{"compound": "InGaAl2Se6", "space_group": "P-3m1", "method": "WC", "D(E) averaged from about 0.2 eV below to about 0.2 eV above E_F [states/eV per atom]": 0.367}
{"compound": "Hg2SSe", "space_group": "P3m1", "system": "+2% biaxial strain in the (0001) plane", "method": "PBEsol", "a-axis length [Å]": 4.337, "lattice constant c [Å]": 6.841, "mass per unit volume [g/cc]": 7.634, "average nearest-neighbor distance [Å]": 2.599, "min. Se–1NN distance [Å]": 2.656, "longest Se–X distance (X = first-shell neighbor) [Å]": 2.684}
{"compound": "TaW", "space_group": "Cmmm", "system": "-1.2% biaxial strain in the (001) plane", "method": "PET-OMat-S (machine-learned potential)", "mean atomic volume [Å^3/atom]": 16.9}
{"compound": "1T-hafnium disulfide", "space_group": "P-3m1", "system": "-1% axial strain in the [11-20] direction", "method": "LDA", "mean atomic volume [Å^3/atom]": 20.5}
{"compound": "ordered Sc0.25Al0.75N", "space_group": "P-43m", "method": "PBE", "static k value": 10.1, "lab value": "Sc0.25Al0.75N (wurtzite, P63mc): static permittivity = 12.5 (film, along c, impedance spectroscopy)"}
{"compound": "WZ indium phosphide", "method": "SCAN", "Debye temperature derived from elastic moduli [K]": 306.6, "lab value": "InP (F-43m): Debye temperature = 425 K (quoted as acoustic-phonon Debye temperature, approximate)"}
{"compound": "ordered In0.25Ga0.75S", "space_group": "P3m1", "method": "PBE+D3(BJ)", "E_f [eV per atom]": -0.68}
{"compound": "lead(II) oxide (PbO)", "space_group": "Fm-3m", "method": "HSE06@PBE", "calculated bandgap energy [eV]": 0.00, "lab value": "PbO (α-PbO litharge, tetragonal, P4/nmm): band gap = 1.92 eV"}
{"compound": "Al2B3GaSb6", "space_group": "P3m1", "method": "PBEsol", "mean atomic volume [Å^3/atom]": 23.0}
{"compound": "Ni2Pd", "space_group": "Immm", "system": "(010) biaxial strain, ε = -1%", "method": "SevenNet-l3i5 (machine-learned potential)", "elastic strain energy [meV/atom]": 0.959, "mean in-plane stress (negative in compression) [GPa]": -1.258}
{"compound": "Al5CoCu", "space_group": "Cm", "method": "LDA", "mean atomic volume [Å^3/atom]": 13.7}
{"compound": "NiAs-type SnCu", "space_group": "P63/mmc", "method": "MACE-MPA-0 (machine-learned potential)", "E_f [eV per atom]": -0.02}
{"compound": "S4Se2Sn3", "space_group": "C2/m", "system": "C2/m-ordered, unlike-pair fraction 39%", "method": "PBE+D3(BJ)", "a-axis length [Å]": 13.52, "lattice parameter b [Å]": 3.723, "lattice constant c [Å]": 8.689, "mass per unit volume [g/cc]": 5.024, "average nearest-neighbor distance [Å]": 2.603, "conventional-cell β [°]": 103.8}
{"compound": "α-LiFeO2-type lithium indium oxide", "system": "under 10 GPa", "method": "PBEsol+D3(BJ)", "mean atomic volume [Å^3/atom]": 10.0}
{"compound": "CdHgTe2", "space_group": "P-4m2", "system": "-2% uniaxial strain along [100]", "method": "PBEsol", "remark": "without LO-TO splitting", "highest Γ-point phonon frequency [cm^-1]": 148}
{"compound": "ZrTiC2", "space_group": "Pmmn", "method": "PET-OMAD-S (machine-learned potential)", "remark": "doubtful: it relaxed to a cell whose proportions differ from the given one's by over 8%", "mean atomic volume [Å^3/atom]": 11.1}